{"formula": "Na3Pb2", "sg": "No. 65", "xc": "LDA", "bulk modulus K [GPa]": 19}
{"formula": "BaAg2TiS4", "sg": "I222", "xc": "r2SCAN+SOC", "remark": "doubtful: it includes the strain energy of another functional's geometry", "formation energy [eV atom⁻¹]": -1.29}
{"formula": "AgAlS2", "sg": "No. 156", "case": "P_S (6-fold site), 5.56% P doping", "xc": "PBE+rVV10L", "remark": "doubtful: the moment doesn't fit the electron count, so bands are partly filled on this k-mesh", "net spin magnetic moment per cell [μ_B]": 0.777, "maximum local spin moment [μ_B]": 0.128}
{"formula": "YAlIn2", "sg": "No. 123", "xc": "GGA-PBE", "D(E) averaged from about 0.4 eV below to about 0.4 eV above EF [states/eV per atom]": 0.416, "Voigt–Reuss–Hill shear modulus [GPa]": 31.43, "Young's modulus (Voigt–Reuss–Hill average) [GPa]": 80.01, "energy relative to the composition-weighted average of YAl3 and YIn3 in their Pm-3m forms [meV per atom]": 46.09, "ν_VRH": 0.273, "longitudinal sound velocity vl (polycrystalline) [km s⁻¹]": 4.038}
{"formula": "CaZnF4", "sg": "No. 123", "xc": "SevenNet-0 (machine-learned potential)", "average volume per atom [A^3/atom]": 12.4, "observed": "CaZnF4 (I41/a): volume = 13.00 Å³/atom (diffraction)"}
{"formula": "ZrCuSiP", "sg": "No. 129", "xc": "GGA-PBEsol", "cell length a [Å]": 3.563, "c-axis lattice parameter [Å]": 9.356, "density ρ [g/cm³]": 5.979, "nearest-neighbor distance averaged over all atoms [Å]": 2.501, "shortest interatomic distance [Å]": 2.404, "observed": "a = 3.567, c = 9.447 Å"}
{"formula": "A15 V3Si", "xc": "GGA-PBE", "remark": "doubtful", "D(E) averaged from about 0.4 eV below to about 0.4 eV above EF [states/eV per atom]": 1.177}
{"formula": "InBP2", "sg": "R3m", "case": "(11-20) surface, 3.7 Å film", "xc": "GGA-PBE", "valence band maximum below the vacuum level [eV]": 5.36}
{"formula": "InGaO3", "sg": "No. 148", "case": "neutral v_Ga, 40-atom host supercell", "xc": "PBE+D3(BJ)", "net spin magnetic moment per cell [μ_B]": 2.999, "maximum local spin moment [μ_B]": 0.407}
{"formula": "AgPAsI", "sg": "No. 25", "case": "(1 1 0) surface plane, thickness t = 5.5 Å", "xc": "PBE+D3(BJ)", "remark": "doubtful: it includes the strain energy of another functional's geometry", "specific surface energy [J/m²]": 0.23}
{"formula": "zinc blende InSb", "sg": "No. 216", "case": "Cd_In, 1 in every 16 substituted", "xc": "GGA-PBEsol", "ΔE_sub [eV]": 0.37}
{"formula": "KCaCO3F", "sg": "No. 187", "case": "(11-20) surface plane, thickness t = 10.3 Å", "xc": "vdW-DF2", "E_vac − E_CBM [eV]": 1.97}
{"formula": "beta-Ga2O3", "sg": "C2/m", "case": "(100) surface, 18.2 Å film", "xc": "PBE+D3", "remark": "doubtful: it includes the strain energy of another functional's geometry", "specific surface energy [J/m²]": 0.82}
{"formula": "Nb3W2C2N3", "sg": "No. 156", "case": "neutral O_i, 40-atom host supercell", "xc": "r2SCAN+rVV10", "D(E) averaged from about 0.4 eV below to about 0.4 eV above EF [states/eV per atom]": 0.149}
{"formula": "K3P", "sg": "No. 194", "case": "(0001) surface plane, thickness t = 9.7 Å", "xc": "PBE0@PBE", "valence band maximum below the vacuum level [eV]": 2.90}
{"formula": "PtS2", "sg": "P-3m1", "case": "neutral Pt interstitial, 27-atom cell, S-rich", "xc": "optB86b-vdW", "remark": "doubtful: it includes the strain energy of another functional's geometry", "defect formation enthalpy ΔHf [eV]": 4.55}
{"formula": "SiO2", "case": "(001) film, approximately 7 Å thick, with Se on the outermost O sites", "xc": "r2SCAN+rVV10", "calculated VBM–CBM gap [eV]": 2.81}
{"formula": "ZrPtSi", "sg": "No. 62", "case": "(0 1 0) surface plane, thickness t = 5.9 Å", "xc": "AM05", "remark": "doubtful: it includes the strain energy of another functional's geometry", "specific surface energy [J/m²]": 2.60}
{"formula": "wurtzite InN", "case": "(10-10) surface plane, thickness t = 6.1 Å", "xc": "SevenNet-l3i5+D3(BJ) (machine-learned potential)", "specific surface energy [J/m²]": 1.41}
{"formula": "SnPb3F8", "sg": "No. 221", "xc": "GGA-PBE", "remark": "doubtful: it includes the strain energy of another functional's geometry", "formation energy [eV atom⁻¹]": -2.30}
{"formula": "CrB-type CaSi", "sg": "Cmcm", "case": "(001) surface, 3.9 Å film", "xc": "LDA", "D(E) averaged from about 0.2 eV below to about 0.2 eV above EF [states/eV per atom]": 1.257}
{"formula": "PbSi5GeC5", "sg": "Cm", "xc": "r²SCAN", "formation energy [eV atom⁻¹]": 0.34}
{"formula": "TiSnS4", "sg": "No. 74", "case": "(1 1 0) surface plane, thickness t = 7.6 Å", "xc": "LDA", "valence band maximum below the vacuum level [eV]": 6.04}
{"formula": "body-centered cubic K", "case": "(0 0 1) surface plane, thickness t = 13.0 Å", "xc": "GGA-PBEsol", "electron work function [eV]": 2.18, "observed": "K (Im-3m): work function = 2.2 eV (approximate value, photoelectric)"}